{"compound": "HfZrNbSb", "space_group": "I4/mmm, #139", "system": "lattice parameters set to ZrTiNbSb values", "method": "r²SCAN", "mean distance to the nearest neighbour [Å]": 2.955, "mean distance from the Hf site to its 10 nearest neighbours [Å]": 2.982}
{"compound": "Sc₂NbAs₃", "space_group": "I4/mmm, #139", "method": "LAK", "remark": "doubtful: it includes the strain energy of another functional's geometry", "formation energy [eV per atom]": -1.00}
{"compound": "Sn2HgZnS4", "space_group": "Cm", "method": "r²SCAN0", "theoretical band gap [eV]": 1.84}
{"compound": "Tl₄MoS₄", "space_group": "P4̄3m, #215", "method": "GGA-PBEsol", "lowest optical phonon at the zone centre (negative if imaginary) [cm⁻¹]": 19.23}
{"compound": "BeSc₂SiN₄", "space_group": "I4̄2m, #121", "system": "lattice parameters set to BeAl₂SiN₄ values", "method": "mBJ", "hole mass (harmonic mean over directions) [m_e]": 1.394}
{"compound": "WOCl2", "space_group": "C2/m", "method": "rev-vdW-DF2", "volume [Å³ per atom]": 19.1}
{"compound": "MgZn₃O₄", "space_group": "Cm, #8", "method": "GGA-PBEsol", "theoretical band gap [eV]": 1.23, "expt.": "Mg0.25Zn0.75O (alloy, wurtzite, P63mc): band gap = 3.8 eV (film, 300 K, optical absorption)"}
{"compound": "Sc4CSb2", "space_group": "I4/mmm", "method": "LDA", "density of states within about 0.2 eV of the Fermi level [states/eV per atom]": 0.875}
{"compound": "MoWGe2Si2", "space_group": "C2/m", "system": "at 2.5 GPa", "method": "SCAN+rVV10", "density of states within about 0.2 eV of the Fermi level [states/eV per atom]": 0.094}
{"compound": "Y₂Zn₁₇", "space_group": "R3̄m, #166", "system": "+2.4% biaxial strain parallel to (0001)", "method": "GGA-PBEsol", "volume [Å³ per atom]": 15.7, "expt.": "unstrained Y2Zn17 (R-3m): volume = 16.07 Å³/atom (diffraction)"}
{"compound": "In₂BP₂As", "space_group": "I4̄m2, #119", "method": "r²SCAN", "elastic constant C33 [GPa]": 150.2, "elastic constant C44 [GPa]": 43.14, "Poisson's ratio (Hill average)": 0.293, "Vickers hardness (empirical estimate) [GPa]": 5.881, "longitudinal speed of sound in a polycrystal [km/s]": 5.195, "transverse speed of sound in a polycrystal [km/s]": 2.811}
{"compound": "Nb₃VO₁₀", "space_group": "P1, #1", "method": "r²SCAN", "longest distance from Nb to its first shell of neighbours [Å]": 2.302}
{"compound": "RhCuPt₃", "space_group": "I4mm, #107", "method": "HSE", "theoretical band gap [eV]": 0.00}
{"compound": "Ta₄IrCu₃", "space_group": "Pmmm, #47", "system": "under uniaxial strain of +2.25% in the [010] direction", "method": "r²SCAN", "density of states within about 0.2 eV of the Fermi level [states/eV per atom]": 0.720, "energy relative to the unstrained cell [meV/atom]": 1.993, "uniaxial stress, positive in tension [GPa]": 2.251}
{"compound": "VWAl", "space_group": "P3m1", "method": "LDA", "density of states within about 0.2 eV of the Fermi level [states/eV per atom]": 0.479, "mean Fermi velocity [10⁵ m/s]": 3.789}
{"compound": "TaPt2Pd", "space_group": "Pmmn", "method": "LAK", "reflectance at 589 nm [%]": 53.49, "refractive index at 589 nm": 4.387, "extinction coefficient at 589 nm": 2.950, "refractive index at 193 nm": 1.248, "extinction coefficient at 193 nm": 2.312}
{"compound": "InGaAl₈As₄P₆", "space_group": "Pm, #6", "system": "+0.75% biaxial strain parallel to (001)", "method": "GLLB-SC", "hole mass (harmonic mean over directions) [m_e]": 0.320}
{"compound": "Sc₂CoNiZn₂", "space_group": "Pmma, #51", "method": "r²SCAN", "density of states within about 0.4 eV of the Fermi level [states/eV per atom]": 0.781}
{"compound": "Ca₄Ni₄Pb", "space_group": "C2/m, #12", "method": "r²SCAN", "formation energy [eV per atom]": -0.17}
{"compound": "Sc₃Cu₄", "space_group": "I4/mmm, #139", "system": "-1.6% biaxial strain parallel to (001)", "method": "SevenNet-0 (machine-learned potential)", "volume [Å³ per atom]": 16.4}
{"compound": "MnN (manganese mononitride)", "space_group": "I4/mmm, #139", "system": "under biaxial strain of +2% in the (100) plane, other dimensions fixed", "method": "HSE", "magnetic moment [μB per atom]": 0.00}
{"compound": "Li₂BaSiO₄ (lithium barium orthosilicate)", "space_group": "I4̄2m, #121", "system": "+2% biaxial strain parallel to (100)", "method": "TASK", "remark": "doubtful", "hole mass (harmonic mean over directions) [m_e]": 1.319}
{"compound": "PtPdNiGa", "space_group": "Pmmm, #47", "method": "HSE", "magnetic moment [μB per atom]": 0.23}
{"compound": "Zr₃TiV₂Ge₄", "space_group": "Amm2, #38", "method": "PET-MAD-S 1.6 (machine-learned potential)", "bulk modulus [GPa]": 129}